Calculated properties

compound, symmetry, system, theory, remark, calculated E_gap [eV], expt.
Hg2 O3 Te1, #28, at a pressure of 2 GPa, HSE06@PBE, "doubtful: the step to a band edge, which was taken from another method's bands, may not hold here", 2.47, -
ilmenite-type CaSnO3, -, at a pressure of 12 GPa, r2SCAN+D3(BJ), -, 4.16, "CaSnO3 (R-3) at ambient pressure: band gap = 4.4 eV (powder, optical absorption)"